Calculated properties

1. VTa5C6 (space group C2/m, no. 12): r²SCAN electronic density of states near the Fermi level (within about 0.4 eV) 0.323 states/eV per atom
2. PdHf2 (space group I4/mmm, no. 139): PBEsol cell volume per atom 19 A^3/atom; vs measured: volume 19.48 Å³/atom (diffraction)